Calculated properties

According to PBE, BiLiO₂ in P4mm, tetragonal (+1.5% isotropic strain within the (100) plane) has a calculated energy band gap of 1.42 eV. According to HSE06@PBE, hexagonal tungstic oxide in P6/mmm, hexagonal has a calculated energy band gap of 2.23 eV. Experimentally, WO3 (P6/mmm) has a band gap of 2.81 eV (nanostructure, UV-vis diffuse reflectance). According to HSE06@PBE, Mg₆Sb₃As in R3̄m, rhombohedral (under an applied pressure of 4 GPa) has a calculated energy band gap of 0.70 eV. At the PBEsol level, Mg₂Te₃O₈ in C2/c, monoclinic shows a calculated energy band gap of 3.35 eV. According to SCAN, BaNa₄S₂Cl₂ in P4/mmm, tetragonal has a calculated energy band gap of 2.76 eV. According to HSE06, Hf₂BaSrO₆ in Cmmm, orthorhombic (keeping the SrBaTi₂O₆ lattice) has a calculated energy band gap of 5.37 eV. At the HSE06@PBE level, yttrium niobate (YNbO₄) in P2/c, monoclinic shows a calculated energy band gap of 5.39 eV. Experimentally, YNbO4 (C2/c) has a band gap of 4.1 eV. At the PBE+D3 level, GeHg₂SnO₅ in P3m1, trigonal (under an applied pressure of 4.5 GPa) shows a calculated energy band gap of 0.00 eV. According to LDA, Cu₃TaTi₂ in P3m1, trigonal (under an applied pressure of 10 GPa) has a calculated energy band gap of 0.00 eV. At the optB88-vdW level, C15 ZrZn2 in Fd-3m (at 2.5 GPa) shows a calculated energy band gap of 0.00 eV. Experimentally, ZrZn2 (Fd-3m) at ambient pressure has a band gap of 0 eV (a metal, no gap). According to r²SCAN+rVV10, TiZrHfN₃ in P3m1, trigonal ((0001) biaxial strain, ε∥ = +2.25%, ε⊥ = 0) has a calculated energy band gap of 0.00 eV. At the r²SCAN+D3(BJ) level, 4H-SiC in P63mc (started as P63mc (form 1)) shows a calculated energy band gap of 2.63 eV. Measurements on it find a band gap of 3.27 eV (4H, indirect, exciton gap).